DFT results

When SiO2 (Cc) is measured, a = 18.54, b = 4.99, c = 23.83 Å (X-ray diffraction, on the paper's own axes) and the density is 2.26 g/cm³ (low tridymite (monoclinic)). DFT (PBE) gives monoclinic silicon(IV) oxide in Cc a unit-cell parameter a of 5.116 Å, a unit-cell edge length b of 8.799 Å, a cell parameter along the c axis of 8.429 Å, a ρ of 2.104 g/cm3, a mean nearest-neighbour distance of 1.621 Å and an angle β between the conventional lattice vectors a and c of 91.36 degrees.